First-principles data

VNi15Al4 in P4/mmm | r²SCAN | atomic volume 10.9 Å³ per atom
ZrTi2Ni in Cmcm | r²SCAN | atomic volume 16.9 Å³ per atom
olivine-type sodium fluoroberyllate | r2SCAN+rVV10 | atomic volume 12.1 Å³ per atom [lab value: volume 12.49 Å³/atom (diffraction)]
monoclinic Ra$_{3}$CaN$_{2}$F$_{2}$ in Cm, no. 8 | r²SCAN | atomic volume 22.4 Å³ per atom
WMn in Pm-3m | r²SCAN | atomic volume 13.9 Å³ per atom
cubic Fe$_{3}$Pt in Fm$\bar{3}$m, no. 225 | r²SCAN | atomic volume 13.0 Å³ per atom [lab value: Fe3Pt (Pm-3m): volume 12.97 Å³/atom (diffraction)]
monoclinic Ag$_{5}$Cr$_{2}$F$_{12}$ in C2/m, no. 12 | r2SCAN+U | atomic volume 14.3 Å³ per atom
rhombohedral PbAl$_{2}$Sb$_{2}$O$_{7}$ in R32, no. 155 | r²SCAN | atomic volume 16.3 Å³ per atom
CuAu-I-type MnIr | r²SCAN | atomic volume 13.6 Å³ per atom [lab value: volume 13.53 Å³/atom (diffraction)]
cubic Ta$_{2}$WRe in Fm$\bar{3}$m, no. 225 | r²SCAN | atomic volume 16.5 Å³ per atom
Ti4Ta2Ge5 in Ibam | r²SCAN | atomic volume 16.2 Å³ per atom
orthorhombic BaHgS$_{2}$ in Pmc2$_{1}$, no. 26 | r²SCAN | atomic volume 28.4 Å³ per atom [lab value: volume 27.86 Å³/atom (296 K, diffraction)]
tetragonal Cu$_{2}$MnI$_{4}$ in I$\bar{4}$2m, no. 121 | r²SCAN | atomic volume 32.2 Å³ per atom
orthorhombic Ti$_{6}$MoCo$_{5}$ in Immm, no. 71 | r²SCAN | atomic volume 13.7 Å³ per atom
SiBr2Cl2 in P21/c | rev-vdW-DF2 | atomic volume 30.7 Å³ per atom
Li2CaSiS4 in I-42m | r²SCAN | atomic volume 19.3 Å³ per atom
LiSiBO4 in I-4 | r2SCAN+rVV10 | atomic volume 9.3 Å³ per atom [lab value: volume 9.29 Å³/atom (diffraction)]
rhombohedral Y$_{2}$NiRu$_{3}$ in R$\bar{3}$m, no. 166 | r²SCAN | atomic volume 17.0 Å³ per atom
Pb4TiO6 in Cc | r2SCAN+rVV10 | atomic volume 18.3 Å³ per atom
tetragonal Rb$_{2}$K$_{2}$OI$_{2}$ in I4/mmm, no. 139 | r2SCAN+rVV10 | atomic volume 35.9 Å³ per atom
TaW in Pm-3m | r²SCAN | atomic volume 16.8 Å³ per atom
cubic RbMgBO$_{3}$ in P2$_{1}$3, no. 198 | r²SCAN | atomic volume 13.9 Å³ per atom
tetragonal La$_{2}$Mn$_{3}$ZnGe$_{4}$ in P$\bar{4}$m2, no. 115 | r²SCAN | atomic volume 19.7 Å³ per atom
tetragonal Ca$_{3}$Ga$_{2}$O$_{6}$ in I4/mmm, no. 139 | HSE | atomic volume 12.2 Å³ per atom
triclinic BaP$_{8}$ in P$\bar{1}$, no. 2 | r²SCAN | atomic volume 22.5 Å³ per atom
corundum-type Mg$_{4}$Nb$_{2}$O$_{9}$ | r²SCAN | atomic volume 10.7 Å³ per atom [lab value: volume 10.79 Å³/atom (diffraction)]
HfV2O6 in Pbcn | HSE | atomic volume 10.2 Å³ per atom
half-Heusler lithium zinc arsenide | r²SCAN | atomic volume 17.2 Å³ per atom
La2CCl in R-3m | r2SCAN+rVV10 | atomic volume 23.3 Å³ per atom [lab value: volume 23.54 Å³/atom (diffraction)]
triclinic Ag$_{2}$CdSiTe$_{3}$Se in P1, no. 1 | r2SCAN+rVV10 | atomic volume 29.5 Å³ per atom
LaScGe in I4/mmm | GGA-PBEsol | atomic volume 24.8 Å³ per atom
Cu2NiSiO5 in C2/c | r2SCAN+U | atomic volume 11.4 Å³ per atom